Calculated properties

ErTeBr (#59), at the lattice parameters of ErSeBr / TASK / net spin moment 0.97 μB per atom
VMn$_2$Ge (#123), +1.2% (100) biaxial strain / AM05 / net spin moment 0.23 μB per atom
MnB$_4$ (#71), -2.4% (100) biaxial strain / v2-sregTM / net spin moment 0.12 μB per atom
Rb3MnH6 (Fm-3m) / HLE17 / net spin moment 0.40 μB per atom
L10 CoPt (#123) / OFR2 / net spin moment 1.11 μB per atom; vs experimental value: net moment = 1.2 μB/atom
MnIr$_3$O$_8$ (#166), +1% axial strain in the [11$\bar{2}$0] direction / DFT-LDA / net spin moment 0.21 μB per atom
NiCoSi (P4/nmm) / PBEsol+SOC / net spin moment 0.12 μB per atom
CuAgBiF8 (Cm), -2.25% uniaxial strain along [100] / r²SCAN / net spin moment 0.09 μB per atom
Mn$_2$Rh$_5$Cu (#139), under 4 GPa / r²SCAN (remark: not the ground state) / net spin moment 0.08 μB per atom
GdVO$_4$ (#13), at the lattice parameters of GdTaO$_4$ / SCAN+rVV10 / net spin moment 1.17 μB per atom
SrRhBr6 (R-3m) / BEEF-vdW / net spin moment 0.12 μB per atom
Sr3NiO4 (Pm-3m) / PBEsol+SOC (remark: not the ground state) / net spin moment 0.25 μB per atom
MnCoB2 (Pmc21), at 2 GPa / r²SCAN / net spin moment 0.57 μB per atom; vs experimental value: Co0.5Mn0.5B (alloy, Pnma) at ambient pressure: saturation moment per atom = 0.4245 μB (VSM)
Mn$_3$Pt$_5$ (#10), -1% (001) biaxial strain / r²SCAN / net spin moment 0.00 μB per atom
Fe$_4$Pt$_3$Mn (#12) / HSE / net spin moment 2.21 μB per atom
Pu$_2$InSi (#123) / HSE (remark: not the ground state; doubtful: it relaxed to a cell whose proportions differ from the given one's by over 8%) / net spin moment 0.00 μB per atom